Q: What does OFR2 give for rhombohedral Mo2SnN in #160?
A: The average volume per atom is 15 Å³ per atom.

Task: estimate the BEEF-vdW result for monoclinic Mg2AgZn2Hg in #12 (+0.75% biaxial strain in the (001) plane).
Answer: average volume per atom 20 Å³ per atom

Task: estimate the r2SCAN+rVV10 result for VCr7 in I4/mmm.
Answer: average volume per atom 11 Å³ per atom

Task: estimate the SevenNet-0 (machine-learned potential) result for orthorhombic CaAs2 in #63 (remark: doubtful: it relaxed to a cell whose proportions differ from the given one's by over 8%).
Answer: average volume per atom 23 Å³ per atom

Q: What does GGA-PBEsol give for orthorhombic AgBiSe in #62?
A: The average volume per atom is 30 Å³ per atom.

Task: estimate the rVV10 result for rhombohedral Mo2SSe2Te in #160 (-2.4% biaxial strain in the (0001) plane).
Answer: average volume per atom 21 Å³ per atom

Q: What does GGA-PBEsol give for triclinic BaPtSe6 in #2?
A: The average volume per atom is 32 Å³ per atom.

Q: What does r2SCAN+D3(BJ) give for trigonal Hf2NbSe2Te4 in #156 (+1.5% uniaxial strain along [11-20])?
A: The average volume per atom is 28 Å³ per atom.

Task: estimate the rVV10 result for trigonal PbP in #164.
Answer: average volume per atom 26 Å³ per atom

Task: estimate the GGA-PBEsol result for tetragonal CaPb2SnTe4 in #123.
Answer: average volume per atom 33 Å³ per atom

Task: estimate the DFT-LDA result for tetragonal YZnSi in #109.
Answer: average volume per atom 19 Å³ per atom

Task: estimate the PET-MAD-S 1.6 (machine-learned potential) result for monoclinic RuGe2 in #12 (-0.5% uniaxial strain along [100]).
Answer: average volume per atom 15 Å³ per atom

Q: What does r²SCAN give for tetragonal BaSrPt in #107?
A: The average volume per atom is 36 Å³ per atom.

Task: estimate the optB88-vdW result for InB4N3P2 in Imm2.
Answer: average volume per atom 10 Å³ per atom

Task: estimate the DFT-LDA result for ZrTiNi6 in Cmmm.
Answer: average volume per atom 12 Å³ per atom

Q: What does HISS give for monoclinic RbKTl2Cu4Te4 in #12?
A: The average volume per atom is 29 Å³ per atom.

Task: estimate the r²SCAN result for tetragonal Ni2Co3 in #139.
Answer: average volume per atom 11 Å³ per atom

Q: What does GGA-PBEsol give for hexagonal Ti2GeN in #194?
A: The average volume per atom is 12 Å³ per atom.

Q: What does r2SCAN+D3(BJ)-ATM give for Sc2Se3 in Pnma?
A: The average volume per atom is 21 Å³ per atom.

Task: estimate the PET-OMAD-S (machine-learned potential) result for cubic columbium in #227.
Answer: average volume per atom 18 Å³ per atom
In the lab, Nb (Im-3m) shows a volume of 18.07 Å³/atom (diffraction).

Task: estimate the r2SCAN+rVV10 result for SnZr3STe7 in P3m1.
Answer: average volume per atom 30 Å³ per atom

Task: estimate the GGA-PBEsol result for orthorhombic Ca2InNi2 in #71.
Answer: average volume per atom 20 Å³ per atom

Task: estimate the PET-OMAD-S (machine-learned potential) result for orthorhombic PtPd in #59.
Answer: average volume per atom 15 Å³ per atom

Q: What does rVV10 give for monoclinic Na2N2C2SO in #6?
A: The average volume per atom is 17 Å³ per atom.

Q: What does GAM give for hexagonal CaPtGe in #194 (remark: doubtful: it relaxed to a cell whose proportions differ from the given one's by over 8%)?
A: The average volume per atom is 22 Å³ per atom.
When CaPtGe (Pnma) is measured, the volume is 19.59 Å³/atom (diffraction).

Q: What does GGA-PBEsol give for monoclinic Pb2MgSnS4 in #10?
A: The average volume per atom is 23 Å³ per atom.

Q: What does GGA-PBEsol give for rhombohedral Al4P2AsSb in #160?
A: The average volume per atom is 23 Å³ per atom.

Task: estimate the r²SCAN result for hexagonal WCoGe in #186.
Answer: average volume per atom 14 Å³ per atom

Task: estimate the r²SCAN result for orthorhombic Sc3RuGaAl2Ge2 in #38.
Answer: average volume per atom 17 Å³ per atom

Task: estimate the HSE12s result for orthorhombic ScZr4Sn in #65.
Answer: average volume per atom 23 Å³ per atom

Q: What does rMS-RPBEl give for ZrNbFe2 in P4/mmm?
A: The average volume per atom is 15 Å³ per atom.

Task: estimate the r2SCAN+D3(BJ) result for ZnInF6 in R-3.
Answer: average volume per atom 13 Å³ per atom